formula  space group  system  functional  remark  result  experimental value
Ti6AuAs2  P-62m  -  GGA-PBEsol  -  compression modulus 148 GPa  -
MgSiPAs  Cc  (010) surface, 8.3 Å film  r²SCAN  -  surface energy per unit area 0.82 J/m2  -
C15 NbCr2  -  Sr replacing Nb, 1 in 8  r²SCAN  -  N(E) within ~0.4 eV of E_F 0.921 states/eV per atom  -
double perovskite strontium aluminum tantalate  No. 225  -  GGA-PBEsol  -  lattice constant a 7.769 Å  a = 7.795 Å (polycrystal)
SrAg2GaGe(100) surface  No. 107  4.5 Å film  GGA-PBEsol  -  N(E) within ~0.2 eV of E_F 0.486 states/eV per atom  -
Sc5Ge3  No. 193  Ta replacing Ge, 1 in 12  GGA-PBEsol  -  N(E) within ~0.4 eV of E_F 0.742 states/eV per atom  -
PtGaGe  No. 216  Au replacing Pt, 1 in 8  GGA-PBEsol  -  N(E) within ~0.4 eV of E_F 0.292 states/eV per atom  -
Sr3TaGa2O9  No. 164  neutral Sr-site vacancy (site 1 of 2), 30-atom cell, from the pure elements  SevenNet-0 (machine-learned potential)  -  formation energy E_f 8.65 eV  -
calcium fluoride (CaF2)  No. 136  -  HSE  -  single-crystal elastic constant C44 26.56 GPa; ν_H 0.335  CaF2 (cubic, Fm-3m): Poisson's ratio 0.29 (polycrystal, 293 K)
Sc3Zn2Ga  P4/mmm  -  vdW-DF3-opt1  -  N(E) within ~0.2 eV of E_F 0.844 states/eV per atom  -
PdAuAgCu  No. 99  -  EAM (force field)  doubtful: it relaxed to a cell whose proportions differ from the given one's by over 8%  mean atomic volume 15.1 Å³ per atom  -
V15Al  Pm-3m  neutral V vacancy (site 2 of 4), 32-atom cell, V-rich  GGA-PBEsol  -  formation energy E_f 2.33 eV  -